Calculated properties

Crystal & Symmetry & Method & Remark & Highest zone-center phonon [cm⁻¹] & expt. \\
\hline
B1 rubidium chloride & - & BLYP & without LO-TO splitting & 95 & RbCl (Fm-3m): highest zone-centre phonon = 118 cm⁻¹ (film, far-infrared transmission) \\
Ru$_{2}$USi$_{2}$ & I4/mmm, No. 139 & r2SCAN+D4 & without LO-TO splitting & 426 & highest zone-centre phonon = 434 cm⁻¹ (body-centred tetragonal, single crystal, 300 K, Raman scattering) \\
gallium phosphide (GaP) & - & vdW-DF3-opt2 & without LO-TO splitting & 350 & highest zone-centre phonon = 365 cm⁻¹ (zincblende, quoted experimental phonon frequency) \\
InTi$_{2}$C & P6$_{3}$/mmc, No. 194 & PET-OMat, harmonic, on a structure that the potential relaxed and DFT didn't & without LO-TO splitting & 627 & - \\
rutile tin dioxide & - & DFT (LDA) & without LO-TO splitting & 755 & highest zone-centre phonon = 782 cm⁻¹ (rutile, single crystal, B2g, Raman active) \\
γ-copper iodide & - & DFT-PBE & without LO-TO splitting & 122 & highest zone-centre phonon = 133 cm⁻¹ (single crystal, 80 K, Raman) \\
spinel zinc gallate & - & BEEF-vdW & without LO-TO splitting & 654 & highest zone-centre phonon = 714 cm⁻¹ (Raman) \\
ε-iron monosilicide & - & DFT-r2SCAN & without LO-TO splitting & 457 & highest zone-centre phonon = 454 cm⁻¹ (cubic B20, single crystal, 4 K, far-infrared reflectivity) \\
rock-salt PbSe & Fm-3m & r2SCAN+D4 & without LO-TO splitting & 38 & zone-centre TO phonon = 44 cm⁻¹ (300 K) \\
hcp Mg & P63/mmc & AM05 & without LO-TO splitting & 256 & highest zone-centre phonon = 7.23 THz, or 241 cm⁻¹ (hcp, 290 K, Γ3+ mode, from force-constant fit to measured phonon data) \\
zinc-blende gallium nitride & - & DFT-HSE06 & without LO-TO splitting & 550 & highest zone-centre phonon = 552 cm⁻¹ \\
rock-salt strontium oxide & Fm$\bar{3}$m, No. 225 & vdW-DF-cx & without LO-TO splitting & 213 & highest zone-centre phonon = 227 cm⁻¹ (infrared dielectric response) \\
LiF & Fm-3m & AM05 & without LO-TO splitting & 284 & highest zone-centre phonon = 305.2 cm⁻¹ \\
orthorhombic gadolinium orthoferrite & - & r2SCAN+D3 & without LO-TO splitting & 634 & highest zone-centre phonon = 640.5 cm⁻¹ (powder, 80 K, Raman) \\
indium nitride (InN) & - & vdW-DF2 & without LO-TO splitting & 504 & InN (F-43m): highest zone-centre phonon = 457 cm⁻¹ (film, Raman scattering) \\
KNb3O8 & Cmcm & optB88-vdW & without LO-TO splitting & 964 & - \\